Computed values

compound  symmetry  case  lab value  method  volume [A^3/atom]
Ta$_{4}$VW  Pmmm  SL with (m, n) = (1, 1)  -  hybrid DFT (HSE06)  16.9
Eu$_{4}$As$_{2}$O  I4/mmm  -  volume = 26.57 Å³/atom (diffraction)  SevenNet-0 (machine-learned potential)  25.9